Calculated properties

Calculations on hexagonal tungsten disulfide (No. 187) with DFT-HSE06 yield a calculated electronic band gap of 1.9 eV. As measured, WS2 (P-6m2) has an optical gap of 2.0 eV (film, 1 layer, photoluminescence).

With DFT-r2SCAN, we obtain for Ta4C3 (R3m) a calculated electronic band gap of 0.0 eV.